Calculated properties

B4 Cd1 Mg1 (Pmmm) | r2SCAN-L | density of states within about 0.4 eV of the Fermi energy: 0.203 states/eV per atom
CO2-III (Cmce), at 1 GPa | HSE06+D3 | cell parameter a: 5.365 Å | unit cell dimension c: 6.406 Å | ρ: 1.773 g/cm^3 | average nearest-neighbor distance: 1.161 Å | minimum first-shell distance around O: 1.161 Å | distance from oxygen to the furthest atom in its first coordination sphere: 1.161 Å [experimental value: CO2 (cubic, Pa-3) at ambient pressure: density = 1.56 g/cm³ (194 K)]
KIn6 (Pm-3m) | r2SCAN | atomic volume: 47 Å³/atom
Co4 Mn3 Si1 (P4/mmm) | PBEsol | density of states within about 0.2 eV of the Fermi energy: 0.560 states/eV per atom | spin polarization ratio near the Fermi energy: 87.04 % | maximum atom-resolved spin moment: 3.008 μ_B
Cr1 Fe10 W1 (Cm) | PET-OMat-S (machine-learned potential) (remark: without LO-TO splitting) | highest optical phonon frequency at Γ: 308 cm-1
As2 Ba1 Zn2 (P-3m1) | PBEsol (remark: doubtful: the gap is so narrow that the bands may be crossed or inverted) | calculated energy gap: 0.1 eV [experimental value: As2 Ba1 Zn2 (tetragonal ThCr2Si2-type (beta), I4/mmm): band gap = 0.23 eV (ceramic, four-probe dc conductivity)]
Pu2C3-type Y2C3, -3% uniaxial strain along [110] | PET-OMat-S (machine-learned potential) | strain energy: 3.841 meV/atom | uniaxial tensile stress (negative in compression): -4.186 GPa
Ag7 Ge1 (Fm-3m), +1% biaxial strain in the (001) plane | GFN1-xTB (tight binding) | atomic volume: 19 Å³/atom
Ge3 Ni1 Pt2 Zr3 (P3m1), +0.5% biaxial strain in the (11-20) plane | r2SCAN+SOC | calculated minimum direct band gap: 1.387 eV
Br6 Cs1 Os1 (R-3m) | LDA | calculated energy gap: 0.2 eV
Ag1 Co2 Cu2 In1 (P-6m2) | optB88-vdW | density of states within about 0.2 eV of the Fermi energy: 1.198 states/eV per atom | spin polarization ratio near the Fermi energy: -66.78 % | maximum atom-resolved spin moment: 1.392 μ_B
W3Mo2 (Fmmm), +1.5% uniaxial strain along [001] | PBEsol | density of states within about 0.2 eV of the Fermi energy: 0.544 states/eV per atom | uniaxial tensile stress (negative in compression): 5.328 GPa
Ge4 Hf1 V6 Zr1 (Amm2), +1.2% biaxial strain in the (001) plane | PBEsol | atomic volume: 15 Å³/atom
Fe1 Hf2 Pt1 Sb2 (I-42d), -1.2% biaxial strain in the (001) plane | AK13 | calculated energy gap: 1.4 eV
W2Ru (I4/mmm) | r2SCAN | index of refraction at 589 nm: 2.990 | index of refraction at 193 nm: 1.526
In8As3Sb5 (C222), on the lattice of In8P3Sb5 | r2SCAN | density of states within about 0.4 eV of the Fermi energy: 0.380 states/eV per atom